Simulation summary

Task: estimate the DFT (LDA) result for CaMg2Zn3 (P4/mmm).
Answer: atomic volume 18.7 Å³/atom

Q: What does DFT-r2SCAN give for Cs2PdF6 (P-3m1) (at 10 GPa)?
A: The atomic volume is 15.0 Å³/atom.
As measured, Cs2PdF6 (Fm-3m) at ambient pressure has a volume of 20.25 Å³/atom (diffraction).

Task: estimate the DFT-PBEsol result for MgPd2Ga (P4/mmm).
Answer: atomic volume 14.7 Å³/atom

Q: What does r2SCAN+D3(BJ)-ATM give for YAl3O6 (R-3)?
A: The atomic volume is 10.4 Å³/atom.

Q: What does DFT-PBEsol give for PdIn (P213)?
A: The atomic volume is 17.5 Å³/atom.

Q: What does HSEsol give for HgAlTlSnBr4 (Cm)?
A: The atomic volume is 30.9 Å³/atom.

Task: estimate the DFT-r2SCAN result for Ti5MoCN5 (P3m1).
Answer: atomic volume 9.7 Å³/atom

Q: What does PET-OMat-S (machine-learned potential) give for Mg4In3Ga (P4/mmm)?
A: The atomic volume is 22.5 Å³/atom.

Q: What does DFT-r2SCAN give for Hg2AlGa3Se4 (Cm)?
A: The atomic volume is 27.8 Å³/atom.

Task: estimate the PET-OMat-S (machine-learned potential) result for BaSnSSe (Pmm2).
Answer: atomic volume 32.9 Å³/atom

Q: What does DFT (LDA) give for SnGe3O6 (R3)?
A: The atomic volume is 13.7 Å³/atom.

Q: What does SOGGA11 give for B2PAs (P-4m2) (at 16 GPa)?
A: The atomic volume is 11.5 Å³/atom.

Task: estimate the DFT-HSE06 result for Mg3ZnNi2In3 (P-62m).
Answer: atomic volume 17.6 Å³/atom

Q: What does r2SCAN+SOC give for Zr2Pd2Ag2InAl (P-4m2)?
A: The atomic volume is 17.8 Å³/atom.

Task: estimate the DFT-PBEsol result for Ag2InGaSe4 (I-42m).
Answer: atomic volume 25.8 Å³/atom

Q: What does DFT-HSE06 give for VTiCN (R3m)?
A: The atomic volume is 9.1 Å³/atom.

Task: estimate the PET-OMat-S (machine-learned potential) result for Cd3SSe2 (I-4m2).
Answer: atomic volume 28.6 Å³/atom

Task: estimate the EAM (force field) result for Pd2Ni (I4/mmm) (+2% uniaxial strain along [001]).
Answer: atomic volume 13.8 Å³/atom

Task: estimate the SOGGA result for Ta2NbIrNi2 (I4mm).
Answer: atomic volume 14.4 Å³/atom

Q: What does DFT (LDA) give for CoI3 (R-3)?
A: The atomic volume is 28.4 Å³/atom.

Task: estimate the rigid-ion Morse (force field) result for rhombohedral alite (Ca3SiO5).
Answer: atomic volume 14.0 Å³/atom
When it is measured, the volume is 13.10 Å³/atom (diffraction).

Task: estimate the r2SCANh+SOC result for CuHg2AlSe4 (I-42m).
Answer: atomic volume 25.0 Å³/atom

Q: What does DFT-PBEsol give for RuCu (Amm2)?
A: The atomic volume is 12.5 Å³/atom.

Q: What does SevenNet-l3i5 (machine-learned potential) give for Zn4S2SeTe (I-42m)?
A: The atomic volume is 23.3 Å³/atom.